[HSE06] elpasolite F6K2NaSc: average volume per atom = 15.4 Å³/atom [observed: volume 15.20 Å³/atom (diffraction)]
[HSEsol] BaMg2Sb2 (P-3m1): average volume per atom = 31.6 Å³/atom [observed: volume 31.92 Å³/atom (diffraction)]
[r²SCAN] Li2CrS2Cl (R-3m): average volume per atom = 16.0 Å³/atom
[r²SCAN] Gd2O (Pn-3m): average volume per atom = 24.8 Å³/atom
[PBE] ordered Cs0.75Na0.25Sn (Cmcm): average volume per atom = 50.4 Å³/atom
[r²SCAN] dilithium tetrafluoroberyllate (P63): average volume per atom = 13.9 Å³/atom [observed: Li2BeF4 (R-3): volume 10.82 Å³/atom (diffraction)]
[r2SCAN+rVV10] RbOH·2H2O (I4mm): average volume per atom = 9.4 Å³/atom
[r²SCAN] AsAuLa (P4/nmm): average volume per atom = 24.5 Å³/atom
[r2SCAN+rVV10] C7FeI2 (P2): average volume per atom = 18.6 Å³/atom
[HSE06] Ag3Bi2NaO6 (C2): average volume per atom = 16.8 Å³/atom
[PBE] CrCs3F9Mo (R3m): average volume per atom = 20.4 Å³/atom
[r²SCAN] AuTaZn (F-43m): average volume per atom = 17.8 Å³/atom
[PBE] CsF5Ge (Fmm2): average volume per atom = 34.6 Å³/atom
[r²SCAN] LuBi(BO3)2 (C2/m): average volume per atom = 12.0 Å³/atom
[r²SCAN] F6HgZn2 (Pmn21): average volume per atom = 12.5 Å³/atom
[HSE06] AgAuI2 (P42/m): average volume per atom = 42.1 Å³/atom